DFT results

compound	space group	case	method	remark	result	lab value
Hf<sub>6</sub>ON<sub>2</sub> (11-21) surface	P-31m, #162	-	r2SCAN+rVV10	-	E<sub>vac</sub> − E<sub>F</sub> 3.95 eV	-
cesium triborate	P2<sub>1</sub>2<sub>1</sub>2<sub>1</sub>, #19	-	r²SCAN	-	V/N 14.1 A^3/atom	volume = 13.35 Å³/atom (diffraction)
MgHf<sub>3</sub>N	Pm-3m, #221	-	r2SCANh	-	calculated bandgap energy 0.00 eV	-
Bi<sub>3</sub>CuNb<sub>12</sub>O<sub>36</sub> (100) surface	P1, #1	-	r²SCAN	may be polar	surface energy per unit area 0.63 J m⁻²	-
In3VO6	R-3	-	r²SCAN	-	ΔH<sub>f</sub> -2.01 eV/atom	-
Cs<sub>8</sub>Cu<sub>16</sub>PtV<sub>7</sub>Se<sub>32</sub>	P1, #1	-	r2SCAN+rVV10	-	bulk modulus K 23 GPa	-
Ag2CdZn3Ga2S8	P1	-	r2SCANh	-	ε<sub>∞</sub> 5.42; lowest Γ-point optical vibrational wavenumber 43 1/cm; ω<sub>max</sub>(Γ) with LO–TO splitting 387 1/cm	-
CaDyZn17	R3m	-	r²SCAN	-	ΔH<sub>f</sub> -0.24 eV/atom	-
ErCuGe	P63mc	(10-12) surface	GGA-PBEsol	-	surface energy per unit area 1.45 J m⁻²	-
La<sub>2</sub>MgBi<sub>2</sub>	I4/mmm, #139	-	r²SCAN	-	shear modulus 27 GPa; Young's modulus 69 GPa	-
Sc<sub>3</sub>HfSi<sub>8</sub>	Pmm2, #25	-	r²SCAN	-	ρ 4.47 g/cm3; decomposition energy (negative if stable) 50 meV per atom; cohesive energy 5.18 eV/atom; Fermi-level density of states 0.29 per eV per atom	-
Er<sub>5</sub>In<sub>2</sub>Sb<sub>2</sub>	Cmce, #64	-	r2SCAN+rVV10	-	shear modulus 36 GPa; Young's modulus 91 GPa	-
Zn3BeSe4	P-43m	-	HSE06+D3	-	calculated bandgap energy 3.15 eV	-
La<sub>2</sub>Zn<sub>2</sub>O<sub>5</sub>	Pnma, #62	-	r2SCAN, of the electrons alone, at long wavelengths	-	birefringence 0.030; index of refraction (n) 2.105	-
YTiNbO<sub>6</sub> (011) surface	P2<sub>1</sub>/c, #14	-	r²SCAN	-	surface energy per unit area 1.18 J m⁻²	-
Mn<sub>5</sub>Fe<sub>2</sub>	C2/c, #15	-	r²SCAN	-	total magnetic moment per atom 0.00 Bohr magnetons per atom	-